DFT results

Measurements on unstrained AgF (NaCl structure, Fm-3m) find a zone-centre TO phonon of 170 cm⁻¹. We ran DFT (PBEsol) on B2 AgF ((001) biaxial strain, ε = +1%) (remark: without LO-TO splitting) and found that its highest-frequency Γ mode without LO–TO splitting is 153 cm⁻¹.
We ran r2SCAN+rVV10 on rhombohedral HfWCSi in R3m ((0001) biaxial strain, ε = +1.6%) and found that its calculated band gap E_g is 0.00 eV.
We ran PW91 on tetragonal GeSb₂Te₄ in I4̄m2 and found that its V/N is 32.5 Å3/atom.
Experimentally, unstrained TiCo2Sn (Fm-3m) has a volume of 14.02 Å³/atom (diffraction). We ran PET-OMat-S (machine-learned potential) on Heusler TiCo2Sn in Fm-3m (+1% uniaxial strain along [110]) and found that its V/N is 14.2 Å3/atom.
When ScInAl2N4 in P3m1 (at 3 GPa) is calculated with DFT (PBE), the V/N is 12.8 Å3/atom.
When monoclinic Sc₂InAl₃Cu₃O₁₂ in Cm is calculated with SevenNet-0 (machine-learned potential), the formation energy is -2.21 eV/atom.
We ran DFT (PBE) on tetragonal Sc₂O₂S in I4/mmm and found that its m_h* (harmonic average over directions) is 0.637 m_0.
We ran r2SCAN meta-GGA on orthorhombic SrV₂O₄ in Cmc2₁ and found that its largest local spin magnetic moment μ_spin is 1.870 μB.
When PtPdSe4 in P21/c (+2% biaxial strain in the (001) plane) is calculated with rev-vdW-DF2 (remark: doubtful), the energy relative to the unstrained structure is 5.453 meV per atom.
As measured, Si (Fd-3m) has a shear modulus of 66.5 GPa, a Young's modulus of 169 GPa (along cantilever length), a C44 of 80 GPa (cubic), a transverse speed of sound of 5.84 km/s (approximate) and a Debye temperature of 647 K. We ran vdW-DF2 on Si and found that its arithmetic mean of the Voigt and Reuss shear moduli is 60.78 GPa, its Young's modulus (Voigt–Reuss–Hill average) is 142.8 GPa, its second-order elastic constant C44 is 72.80 GPa, its aggregate shear-wave velocity V_S is 5.328 km/s and its elastic Debye temperature θ_D is 625.4 K.
As measured, LaFeO3 (Pnma) has an ordered moment of 4.6 μB (for Fe). We ran DFT (PBEsol) on cubic LaFeO₃ in Pm3̄m and found that its average DOS within approximately ±0.2 eV of the Fermi level is 0.479 states/eV per atom, its spin polarisation near the Fermi level is -55.62 % and its largest local spin magnetic moment μ_spin is 2.567 μB.
In experiments on unstrained ZnS (cubic (-43m), F-43m), the density is 4.087 g/cm³ (single crystal). We ran DFT (PBEsol) on sphalerite (ZnS) ((001) biaxial strain, ε = +1%) and found that its density ρ is 4.174 g/cc, its mean distance to the closest neighbouring atom is 2.327 angstrom, its shortest S–neighbor distance in the first coordination shell is 2.327 angstrom, its maximum distance from S to its first-shell neighbors is 2.327 angstrom and its perpendicular strain ε_⊥ along the (001) normal is -1.222 %.
When a nanosheet of GeSb₂Se₂Te₂ (isotropic in-plane strain of +3.6%) is calculated with r2SCAN meta-GGA (remark: doubtful: the k-points may have missed a band edge, or a crossing of bands), the electron affinity χ is 4.30 eV.
We ran PBEsol0 on trigonal Al₃As₂Bi in P3m1 (in the unit cell of Al₃As₂Sb) and found that its calculated band gap E_g is 1.18 eV.
When orthorhombic MgCd₃Se₄ in Amm2 is calculated with revPBE, the V/N is 30.0 Å3/atom.
When orthorhombic HfCr₃N₄ in Cmmm (in the unit cell of HfTi₃N₄) is calculated with DFT (PBE), the magnetization M is 1.05 μB/atom.
We ran PET-OMAD-S (machine-learned potential) on hexagonal Ge₃Si₃N₈ in P6̄ ((0001) biaxial strain, ε = -1%) (remark: without LO-TO splitting) and found that its highest-frequency Γ mode without LO–TO splitting is 991 cm⁻¹.
When monoclinic HfPtS₄ in P2/m is calculated with optB88-vdW (remark: doubtful: it includes the strain energy of another functional's geometry), the formation energy is -1.13 eV/atom.
We ran PET-OMAD-S (machine-learned potential) on rhombohedral WIr₃O₈ in R3̄ ((0001) biaxial strain, ε = +1.2%) and found that its V/N is 9.8 Å3/atom.
When orthorhombic Ag₂GaAlS₄ in Ama2 is calculated with HSEsol (remark: doubtful: it includes the strain energy of another functional's geometry), the configurational energy (I4̄ ordering taken as zero) is 102.7 meV per atom.
We ran rSCAN on trigonal MoRu₂Ni₂Al₄ in P3m1 and found that its average DOS within approximately ±0.2 eV of the Fermi level is 0.702 states/eV per atom.
When PtAs2 in Pa-3 is calculated with DFT (PBEsol), the calculated smallest direct gap is 0.987 eV.
When β-LiAg in Pm3̄m is calculated with WC, the average DOS within approximately ±0.2 eV of the Fermi level is 0.296 states/eV per atom and the mean carrier speed at the Fermi energy is 10.18 10⁵ m/s.
When CdZn2Te3 in P63mc is calculated with r2SCAN meta-GGA, the formation energy is -0.54 eV/atom.